Calculated properties

formula & symmetry & system & theory & remark & bulk modulus [GPa] & lab value \\
\hline
Ga2InAs2Sb & Cm, #8 & - & PET-OMat-S (machine-learned potential) & - & 50 & - \\
h-ScN & P63/mmc & - & PET-MAD-S 1.6+D3(BJ) (machine-learned potential) & - & 160 & ScN (Fm-3m): bulk modulus 221 GPa (powder, synchrotron XRD in a diamond anvil cell to 53.9 GPa) \\
InSc2N3 & I4/mmm & - & PW91 & - & 184 & - \\
ScTaCl8 & P2, #3 & - & PBE+D3(BJ) & - & 12 & - \\
fcc titanium & - & - & PBE & - & 109 & Ti (P63/mmc): bulk modulus 107.7 GPa (293 K) \\
ordered MgCl1.5Br0.5 & P3m1, #156 & - & PET-MAD-S 1.6+D3(BJ) (machine-learned potential) & - & 25 & - \\
Ti2GeO6 & C2, #5 & - & rigid-ion Morse (force field) & doubtful & 95 & - \\
AuBiSn2 & P-3m1, #164 & - & PET-MAD-S 1.6 (machine-learned potential) & - & 65 & - \\
AlB2-type hafnium diboride & P6/mmm, #191 & - & r2SCAN & - & 262 & bulk modulus 210 GPa (298 K, derived from measured Young's and shear moduli; common value for TiB2, ZrB2 and HfB2) \\
AuAlTe2 & P3m1, #156 & - & SevenNet-0 (machine-learned potential) & - & 44 & - \\
Cd2HgS2Te & P3m1, #156 & - & PET-OMAD-S (machine-learned potential) & - & 51 & - \\
CdMnTe2 & R3m, #160 & - & LDA & not the ground state & 46 & Cd0.5Mn0.5Te (alloy, zincblende, F-43m): bulk modulus 40 GPa (ultrasonic) \\
RhCo5Al6 & P4/mmm & - & MACE-MPA-0 (machine-learned potential) & - & 191 & - \\
ScBi2FeO6 & R3 & - & SevenNet-l3i5 (machine-learned potential) & - & 104 & - \\
BaSrNb2O6 & P4/mmm, #123 & - & SevenNet-0 (machine-learned potential) & - & 169 & - \\
CrSe (chromium(II) selenide) & Fm-3m, #225 & at 3 GPa & PBEsol & - & 87 & - \\
pyrochlore Lu2Zr2O7 & Fd-3m, #227 & - & SevenNet-0 (machine-learned potential) & - & 174 & - \\
Al3PAs2 & Cc & - & PET-MAD-S 1.6+D3(BJ) (machine-learned potential) & - & 73 & - \\
HfNbC2 & P4/mmm, #123 & - & PBE & - & 270 & - \\
YGaAl2O6 & R32 & R3 order with 75% unlike pairs & MACE-MPA-0 (machine-learned potential) & - & 188 & - \\
LaBiFe2O6 & R3, #146 & - & PET-OMat-S+D3(BJ) (machine-learned potential) & - & 134 & - \\
B2 rubidium iodide & - & - & MS2 & - & 13 & bulk modulus 10.1 GPa (CsCl structure, high-pressure phase, equation-of-state fit extrapolated to zero pressure, high-pressure X-ray diffraction) \\
Cu2ZnHfO4 & P-3m1, #164 & - & MACE-MPA-0 (machine-learned potential) & - & 141 & - \\
zinc-blende indium antimonide & - & - & SevenNet-l3i5 (machine-learned potential) & - & 38 & bulk modulus 47.4 GPa (zincblende) \\
RuNiGa2 & P4/mmm & - & PET-OMat-S (machine-learned potential) & - & 165 & - \\
WMoS2Se2 & P3m1, #156 & - & optB88-vdW & - & 55 & - \\
InScSe3 & P6_3/mmc, #194 & - & PW91 & - & 55 & - \\
Hf4Al2CN & P-3m1, #164 & - & PET-OMat-S (machine-learned potential) & - & 142 & - \\
HfTi3Si8 & Amm2 & - & PET-OMAD-S (machine-learned potential) & - & 132 & - \\
HfZrGe2O8 & P-4m2, #115 & - & MACE-MPA-0 (machine-learned potential) & - & 167 & - \\
AlP & R-3m & on the lattice of GaP & GFN1-xTB (tight binding) & - & 46 & unstrained AlP (F-43m): bulk modulus 95 GPa \\
ordered RuGe0.25Si0.75 & R3, #146 & - & SevenNet-l3i5 (machine-learned potential) & - & 136 & - \\